Computed values

Au (space group Fm-3m), at 4 GPa / PET-OMAD-S (machine-learned potential) / V/N 16.5 A^3/atom [lab value: Au (Fm-3m) at ambient pressure: volume 16.88 Å³/atom (293 K, diffraction)]
ScB3N4 (space group Pmm2) / PBE+D3(BJ) / E_f -0.50 eV/atom
δ2-MoN, +1.5% biaxial strain in the (0001) plane / PBE+rVV10L / V/N 10.2 A^3/atom [lab value: unstrained MoN (P63mc): volume 10.01 Å³/atom (diffraction)]
Ag2NiPd (space group Pmmm), spins alternating (001) planes / DFT-PBE / largest on-site spin moment 0.386 μB / relative energy E_rel (FM-initialized state taken as zero) -0.95 meV per Ni atom
Cu2Mn2AsPb (space group P4mm) / DFT-r2SCAN / density of states within about 0.2 eV of the Fermi energy 0.295 states/eV per atom / electron spin polarization in an energy window around E_F -9.78 % / largest on-site spin moment 4.080 μB
TiS2 (space group P-3m1), +3% biaxial strain in the (0001) plane / r2SCAN+rVV10 / calculated E_g 0.24 eV [lab value: unstrained TiS2 (C6, P-3m1): optical gap 0.7 eV (298 K, Ti1+xS2, x near 0)]
TeSO6 (space group R-3), at 4.5 GPa / HSE06@PBE / calculated E_g^dir 3.142 eV
CuO (space group P4_2/mmc) / DFT-PBE / C13 119.4 GPa / C33 329.9 GPa / C44 2.82 GPa
Li2BiSbO6 (space group R3), on the lattice of Li2BiAsO6 / DFT-PBEsol / CBM effective mass 0.47 m_e
InBGe (space group P6_3/mmc) / DFT-PBE / V/N 19.7 A^3/atom
Ti2CaBaO6 (space group P4/mmm) / DFT-PBE / V/N 12.3 A^3/atom
BiSb3SeTe5 (space group R3m), +1.5% uniaxial strain along [001] / PBE+D3(BJ) / calculated E_g^dir 0.204 eV